Experimentally, unstrained AgAlS2 (chalcopyrite, I-42d) has a band gap of 3.13 eV.
Q: What does r2SCAN meta-GGA give for trigonal AgAlS₂ (silver aluminum sulfide) in P3m1 (under biaxial strain of +3% in the (0001) plane, other dimensions fixed)?
A: The calculated E_gap is 2.20 eV.

Task: estimate the HSE06 hybrid DFT result for rhombohedral NiGeF₆ in R3̄.
Answer: calculated E_gap 6.00 eV

Task: estimate the optB88-vdW result for rhombohedral Ir₃S₈ in R3̄.
Answer: density of states within about 0.4 eV of the Fermi energy 0.287 states/eV per atom

Q: What does DFT (PBEsol) give for Ti2Ta5W in C2?
A: The D_calc is 14.43 g cm⁻³, the avg. NN distance rNN is 2.746 Å, the lattice constant a is 5.633 Å, the cell parameter along the b axis is 9.136 Å, the lattice constant c is 5.619 Å and the β (conventional cell) is 109.5 °.

Task: estimate the r2SCAN meta-GGA result for orthorhombic Ba₂MgCd₃Sb₄ in C222.
Answer: mean separation ⟨d⟩ between cadmium and its 8 closest neighbors 3.078 Å

Q: What does r2SCAN meta-GGA give for orthorhombic Ca₂Co₂BSi in Immm ((100)-plane biaxial strain: -3%) (remark: without LO-TO splitting)?
A: The maximum zone-center phonon frequency (no LO-TO splitting) is 889 cm^-1.

Q: What does DFT (PBEsol) give for hexagonal YPt in P6₃/mmc?
A: The volume per atom is 22.9 Å^3/atom.

Q: What does DFT-LDA give for monoclinic Li₃AgGe₂O₆ in P2₁?
A: The calculated direct gap Eg,dir is 1.329 eV.

Task: estimate the HSE06 hybrid DFT result for tetragonal Zr₃Cu₂ in I4/mmm.
Answer: volume per atom 18.7 Å^3/atom

Task: estimate the DFT (PBEsol) result for monoclinic Au₂SnS₃ in Cc.
Answer: ⟨d⟩ from the Sn site to its 4 NNs 2.487 Å

Task: estimate the DFT (PBEsol) result for orthorhombic GaAl₂As₃ in C222₁.
Answer: heat of formation -0.39 eV atom⁻¹

Q: What does DFT (PBEsol) give for monoclinic Eu₄O₄SeS in C2/m?
A: The heat of formation is -2.69 eV atom⁻¹.

Task: estimate the DFT (PBEsol) result for B19 MoRh in Pmma (-1.2% uniaxial strain along [010]).
Answer: lowest ω_opt(Γ) (< 0 if imaginary) 87.13 cm^-1

Q: What does AM05 give for Ca4SSe3 in Cmmm (-1.2% biaxial strain in the (001) plane)?
A: The calculated E_gap is 1.96 eV.

Q: What does DFT-LDA give for trigonal MgCd₃S₃Se in P3m1 (under 3 GPa)?
A: The volume per atom is 23.1 Å^3/atom.

Task: estimate the HSE06 hybrid DFT result for orthorhombic Zr₃Ga₅ in Pmmm (lattice fixed to that of Ti₃Ga₅).
Answer: density of states within about 0.2 eV of the Fermi energy 0.321 states/eV per atom

Q: What does DFT-LDA give for CuZn3Te4 in P-43m (-1% biaxial strain in the (110) plane)?
A: The density of states within about 0.2 eV of the Fermi energy is 0.452 states/eV per atom, the strain energy is 1.352 meV/atom and the mean in-plane normal stress in the tension-positive convention is -0.877 GPa.

Task: estimate the DFT (PBEsol) result for TiTaWPt in P4mm.
Answer: heat of formation -0.44 eV atom⁻¹

Measurements on Sr3GeO (Pnma) find a volume of 25.73 Å³/atom (diffraction).
Q: What does HSE06 hybrid DFT give for cubic antiperovskite Sr₃GeO?
A: The volume per atom is 25.7 Å^3/atom.

Task: estimate the DFT-LDA result for orthorhombic ScSn in Cmcm.
Answer: calculated E_gap 0.00 eV

Q: What does HSE06 hybrid DFT give for orthorhombic Hg₄SeS₃ in Amm2?
A: The energy relative to the composition-weighted average of HgS and HgSe in their P42/mnm forms is 5.722 meV/atom.

Task: estimate the PBEsol+SOC result for orthorhombic Ir₂CuNiAl₄ in C222.
Answer: density of states within about 0.2 eV of the Fermi energy 0.354 states/eV per atom

Q: What does r2SCAN+D4 give for BeZn3S4 in P-4m2?
A: The directionally averaged hole effective mass (harmonic mean) is 0.447 mₑ.

Q: What does r2SCAN+D4 give for orthorhombic GaAl₄As₅ in Imm2?
A: The calculated direct gap Eg,dir is 1.825 eV.

Task: estimate the r2SCAN meta-GGA result for quartz-type germanium dioxide (under +2.25% shear between [11̄00] and [112̄0]).
Answer: avg. NN distance rNN 1.742 Å, shortest Ge–X distance (X in the first shell) 1.741 Å and maximum first-shell Ge–neighbour separation r_max 1.749 Å

Task: estimate the DFT (PBEsol) result for tetragonal TaNi₆Sn in P4/mmm (under biaxial strain of +2% in the (110) plane, other dimensions fixed).
Answer: density of states within about 0.2 eV of the Fermi energy 0.610 states/eV per atom, strain energy 14.29 meV/atom and mean in-plane normal stress in the tension-positive convention 8.839 GPa

Q: What does DFT (PBEsol) give for orthorhombic LaYRu₂Ge₂Si₄ in Amm2?
A: The density of states within about 0.4 eV of the Fermi energy is 0.365 states/eV per atom, the GH is 56.50 GPa, the polycrystalline Young's modulus (Hill) is 147.0 GPa, the highest zone-center phonon frequency of the computed cell is 441.2 cm^-1, the energy relative to the composition-weighted average of LaRuGeSi₂ and YRuGeSi₂ in their I4mm forms is 2.284 meV/atom and the VRH Poisson's ratio is 0.301.

Task: estimate the PET-OMat-S (machine-learned potential) result for tetragonal MgCdSe₂ in P4̄m2 (remark: without LO-TO splitting).
Answer: maximum zone-center phonon frequency (no LO-TO splitting) 301 cm^-1

Task: estimate the DD-RSH-CAM result for Al2SSe2 in Imm2 (on the lattice of Ga2SSe2).
Answer: calculated E_gap 3.77 eV

Task: estimate the DFT (PBEsol) result for orthorhombic AuCu₂Zn in Pmmm (remark: without LO-TO splitting).
Answer: maximum zone-center phonon frequency (no LO-TO splitting) 215 cm^-1

Task: estimate the DFT (PBEsol) result for HgZn2S2Se in Imm2 (remark: without LO-TO splitting).
Answer: maximum zone-center phonon frequency (no LO-TO splitting) 300 cm^-1

Task: estimate the DFT (PBEsol) result for Li2AgZn in P4/mmm (at 6 GPa).
Answer: density of states within about 0.2 eV of the Fermi energy 0.294 states/eV per atom